Simulation summary

Crystal  Space group  Case  Theory  Volume [Å³ per atom]  experiment
potassium hexabromoselenate(IV) (K₂SeBr₆)  Fm-3m  -  DFT (LDA)  28.6  volume = 30.91 Å³/atom (diffraction)
δ-TiH2  Fm-3m  at 3 GPa  PET-OMat-S (machine-learned potential)  7.0  TiH2 (Fm-3m) at ambient pressure: volume = 7.25 Å³/atom (diffraction)
ordered Ge₁.₅Si₁.₅N₄  P-6  -1% biaxial strain in the (0001) plane  DFT (PBEsol)  11.2  -
ordered Ge₀.₂₅Si₀.₇₅O₂  Cmmm  -  DFT (PBEsol)  8.2  -